PBE predicts that Ba2TiSnO6 (Fm-3m) (remark: doubtful: it includes the strain energy of another functional's geometry) has a formation energy referenced to the R3m phases of BaTiO3 and BaSnO3 of -4.860 meV/atom. PBE gives a 2D form of Hf3SSe2Te3 (remark: doubtful) an E_vac − E_F of 4.7 eV. B3LYP predicts that Cu3VSe3S (R3m) (remark: doubtful: the run may have ended in a false, metastable or unconverged electronic or spin state) has a calculated energy gap of 2.1 eV. LDA predicts that a 2D form of WMoSe4 (Pmma) (layer count 3) has a CBM depth below vacuum of 4.3 eV. PBEsol predicts that VNbO4 (Cmmm) has a magnetization M of 0.3 μB/atom. PBEsol gives the ZrMoN2(11-20) surface (P-6m2) (8.8 Å thick) a mean nearest-neighbor separation of 2.107 Å, a z_max − z_min of the slab's atomic positions of 7.580 Å and a shortest interatomic distance of 1.988 Å. PBE+D3(BJ) gives Hf2TiS3Se3 (P3m1) a unit cell dimension a of 3.583 Å and a c-axis lattice parameter of 17.55 Å. PET-OMat-S+D3(BJ) (machine-learned potential) predicts that Y4MgZnS8 (F-43m) has a Voigt–Reuss–Hill shear modulus of 25.04 GPa, a Young's modulus (Voigt–Reuss–Hill average) of 66.89 GPa, a maximum phonon frequency at Γ (simulation cell) of 339.4 cm^-1, a formation energy referenced to the Fd-3m phases of Y2ZnS4 and Y2MgS4 of 1.361 meV/atom, a Poisson's ratio ν_H in the Hill approximation of 0.336 and an aggregate compressional wave velocity V_P of 5.357 km/s. PBE gives Hg2ZnTe3 (C2) a unit cell dimension a of 7.513 Å, a c-axis lattice parameter of 10.34 Å, a crystallographic density D_x of 7.476 g/cc, a mean nearest-neighbor separation of 2.710 Å and an average nearest-neighbor distance around Zn (CN = 4) of 2.719 Å. PBEsol gives a sheet of Zr2Te3Se an E_f of -1.0 eV per atom. revPBE gives the zinc monoselenide(110) surface (11.8 Å thick) an ionization energy of 5.5 eV. In experiments on the (110) surface of ZnSe (F-43m), the ionisation energy is 6.82 eV ((110) face). r2SCAN gives the Mg4Zn3O7(001) surface (C2/m) (13.4 Å thick) an ionization energy of 5.5 eV.